Mg$_{4}$Cd$_{12}$Te$_{15}$Se in R3m by HSEsol → E$_{form}$ -0.67 eV atom⁻¹
L12 TaAl$_{3}$ by DFT-r2SCAN → E$_{form}$ -0.19 eV atom⁻¹ [experiment: TaAl3 (I4/mmm): formation enthalpy = -95.3 kJ/mol (298 K, Knudsen effusion mass spectrometry)]
LaZrPt in P4/nmm by DFT-r2SCAN → E$_{form}$ -0.91 eV atom⁻¹
ordered Fe$_{3}$Sn$_{0.5}$Si$_{0.5}$ in P4/mmm by DFT-r2SCAN → E$_{form}$ -0.03 eV atom⁻¹
Cu2 Pt3 Sm1 in #191 by DFT-r2SCAN → E$_{form}$ -0.70 eV atom⁻¹
ZnV$_{3}$O$_{8}$ in Iba2 by r²SCAN+U → E$_{form}$ -2.27 eV atom⁻¹
Lu$_{7}$HfW$_{8}$O$_{32}$ in C2 by DFT-HSE06 → E$_{form}$ -2.70 eV atom⁻¹
delafossite CuAlO$_{2}$ in R$\bar{3}$m by r²SCAN+rVV10 → E$_{form}$ -2.33 eV atom⁻¹
InNbS$_{2}$ in P$\bar{6}$m2 by r²SCAN+rVV10 → E$_{form}$ -1.06 eV atom⁻¹
La$_{2}$Au$_{3}$Zn in Fmmm by DFT-r2SCAN → E$_{form}$ -0.82 eV atom⁻¹
Ni8Pt in I4/mmm by DFT-r2SCAN → E$_{form}$ -0.03 eV atom⁻¹
La$_{4}$Pb$_{2}$C in I4/mmm by DFT-r2SCAN → E$_{form}$ -0.64 eV atom⁻¹
Ba2GaGeP in P21/m by DFT-r2SCAN → E$_{form}$ -0.87 eV atom⁻¹
zinc-blende GaN in F-43m by DFT-r2SCAN → E$_{form}$ -0.62 eV atom⁻¹ [experiment: GaN (P63mc): formation enthalpy = -100 kJ/mol, or -0.54 eV/atom]
Li$_{6}$AuTl in R$\bar{3}$m by r²SCAN+rVV10 → E$_{form}$ -0.29 eV atom⁻¹
Pb3WO6 in P21/c by HSE06+D3 → E$_{form}$ -1.50 eV atom⁻¹
HgZn15Nb8N24 in P1 by r²SCANh → E$_{form}$ -0.59 eV atom⁻¹
GeSiTe$_{3}$ in P$\bar{3}$1m by r²SCAN+D4 → E$_{form}$ -0.06 eV atom⁻¹
YInTe$_{3}$ in Ama2 by r²SCAN+rVV10 → E$_{form}$ -1.01 eV atom⁻¹
BaSrTa$_{2}$O$_{7}$ in Immm by DFT-r2SCAN → E$_{form}$ -3.33 eV atom⁻¹
NaBa$_{2}$O in Cmme by DFT-r2SCAN → E$_{form}$ -1.43 eV atom⁻¹
CaCu$_{7}$P$_{8}$N$_{16}$ in I$\bar{4}$ by B3LYP → E$_{form}$ -0.14 eV atom⁻¹
ilmenite-type CuVO3 in R-3 by r²SCAN+rVV10 → E$_{form}$ -1.97 eV atom⁻¹
orthorhombic CoP by r²SCAN+rVV10 → E$_{form}$ -0.53 eV atom⁻¹ [experiment: formation enthalpy = -146 kJ/mol (298 K)]
Na$_{3}$CuO$_{2}$ in Ibam by DFT-r2SCAN → E$_{form}$ -1.23 eV atom⁻¹
FeMo$_{7}$(P$_{2}$O$_{7}$)$_{8}$ in P$\bar{1}$ by r²SCAN+U → E$_{form}$ -2.32 eV atom⁻¹
ordered Sn$_{0.5}$Ge$_{0.5}$Te in R3m, spin polarisation off by r²SCAN+rVV10 → E$_{form}$ -0.15 eV atom⁻¹
Cs$_{2}$Sn$_{3}$I$_{8}$ in C2/m by DFT-HSE06 → E$_{form}$ -0.90 eV atom⁻¹
Ca$_{3}$Al$_{2}$TiSi$_{3}$O$_{13}$F$_{2}$ in P$\bar{1}$ by DFT-r2SCAN → E$_{form}$ -3.40 eV atom⁻¹
Sr2PdZn in R3m by DFT-r2SCAN → E$_{form}$ -0.48 eV atom⁻¹
Sr2GeS4 in P21/m by DFT-r2SCAN → E$_{form}$ -1.64 eV atom⁻¹
Zr$_{3}$N in P6$_{3}$22 by DFT-r2SCAN → E$_{form}$ -1.04 eV atom⁻¹